Compound	Symmetry	System	Functional	Remark	Result	experimental value
MgMnBi2S4Cl2	C2/m	-	DD-r2SCANH	not the ground state	calculated widest band gap in the vicinity of the Fermi level 2.548 eV; calculated electronic gap between occupied and empty levels 2.548 eV; maximum site-projected spin moment 4.545 μ_B	-
Li2SnS3	C2/c	-	hybrid DFT (HSE06)	-	calculated widest band gap in the vicinity of the Fermi level 2.400 eV; calculated electronic gap between occupied and empty levels 2.400 eV	band gap 2.38 eV
Ga4Al3As6Sb	R3m	Zn_Ga (site 1 of 4), on 1 of 12 sublattice sites	hybrid DFT (HSE06)	doubtful	calculated widest band gap in the vicinity of the Fermi level 1.114 eV	-
LiMnAsO5	P-1	-	DFT (r2SCAN)	-	calculated widest band gap in the vicinity of the Fermi level 1.110 eV; calculated electronic gap between occupied and empty levels 1.110 eV	-
In4Ga2Te3Se3	Cm	-	r2SCAN+D3(BJ)	-	calculated widest band gap in the vicinity of the Fermi level 0.638 eV; calculated electronic gap between occupied and empty levels 0.638 eV	-
PdTl2Cl6	Fm-3m	-	HLE16	-	calculated widest band gap in the vicinity of the Fermi level 1.023 eV; calculated electronic gap between occupied and empty levels 1.023 eV	-
Ag2SbAlS4	P1	Br_S (site 3 of 4), on 1 of 16 sublattice sites	optPBE-vdW	-	calculated widest band gap in the vicinity of the Fermi level 0.940 eV; calculated electronic gap between occupied and empty levels 0.000 eV	-
hexagonal LiO	P63/mmc	Be substituting for Li (site 2 of 2), 1 in 16	DSH	doubtful	calculated widest band gap in the vicinity of the Fermi level 5.416 eV	undoped LiO (P63/mmc): optical gap 3.0 eV (powder, 295 K, UV/Vis diffuse reflectance)
HfSnO4	Pmn21	N_O (next to 2 Hf and 1 Sn), x_N = 12.5%	HSE06@PBE	-	calculated widest band gap in the vicinity of the Fermi level 2.017 eV; calculated electronic gap between occupied and empty levels 2.017 eV; total magnetization of the cell 1 μ_B; maximum site-projected spin moment 0.287 μ_B	-
Ag2PbMnCl6	R-3	neutral V_Ag, supercell of 30 atoms	DFT (LDA)	-	calculated widest band gap in the vicinity of the Fermi level 1.564 eV; calculated electronic gap between occupied and empty levels 0.000 eV	-
TlMo2O2Cl7	Pmmn	-	hybrid DFT (HSE06)	-	calculated widest band gap in the vicinity of the Fermi level 2.236 eV; calculated electronic gap between occupied and empty levels 2.236 eV; maximum site-projected spin moment 0.879 μ_B	-
BaBe2N2	I4/mcm	neutral V_N, supercell of 30 atoms	hybrid DFT (HSE06)	-	calculated widest band gap in the vicinity of the Fermi level 1.210 eV; calculated electronic gap between occupied and empty levels 0.000 eV	-